First-principles data

Within DFT-PBEsol, Hf₂Au₃Zn [P4mm, no. 99] is found to have a N(E) within ~0.2 eV of EF of 0.730 states/eV per atom, an elastic stiffness c11 of 146.2 GPa, an elastic stiffness c12 of 161.0 GPa, an elastic stiffness c13 of 143.3 GPa, an elastic stiffness c33 of 198.2 GPa and an elastic stiffness c44 of 43.28 GPa.

Within SG4, MgLaScIn [Imm2, no. 44] is found to have a V/N of 26 Å³/atom.

Within PET-OMAD-S (machine-learned potential), SnSi6C7 [R3m] is found to have an elastic stiffness c44 of 120.5 GPa, a Hill-averaged Poisson ratio of 0.199, a Vickers hardness predicted by an empirical model of 22.50 GPa, an isotropic aggregate VP of 9.990 km s⁻¹, a transverse sound velocity vt of the polycrystalline aggregate of 6.127 km s⁻¹ and a θD from the mean sound velocity of 902.7 K.

Within MS-PBEl, Ba2TiOS3 [Immm] is found to have an E_form of -2.1 eV per atom.

Within PET-MAD-S 1.6 (machine-learned potential), ordered In₀.₂Ga₀.₈P₀.₄Sb₀.₆ [R3m, no. 160] (2 GPa) (remark: without LO-TO splitting) is found to have a top zone-centre optical mode of 369 cm⁻¹.

Within HSE03+SOC, ordered Ba₀.₅Ca₀.₅ [P-3m1, no. 164] (remark: doubtful) is found to have a ⟨vF⟩ of 2.685 10⁵ m/s.

CoCN₂ [R-3m, no. 166] was studied in DFT-r2SCAN, where its density equals 4.623 g/cm^3, its mean nearest-neighbour distance equals 1.431 Å, its a equals 2.991 Å, its c lattice constant equals 13.76 Å and its mean Co-site bond distance (CN = 6) equals 2.027 Å.

TiCoSi [P6₃mc, no. 186] was studied in LAK, where its E_form equals -0.5 eV per atom.

SrAgO2 [P4/mmm] was studied in DFT-PBEsol, where its bulk resistivity at room temperature equals 12 μΩ·cm.

Experimentally, ZrO2 (P42/nmc) has a = 3.592, c = 5.179 Å (diffraction). Within DFT-r2SCAN, ZrO2 [P42/nmc] (remark: doubtful: two programs disagree under PBEsol) is found to have a c lattice constant of 5.228 Å.

Within DFT-HSE06, Tl₃ClBr₂ [P-3m1, no. 164] is found to have a computed electronic band gap of 3.1 eV.

InGa₂P₃ [I-4m2, no. 119] was studied in CAM-B3LYP, where its computed electronic band gap equals 4.8 eV.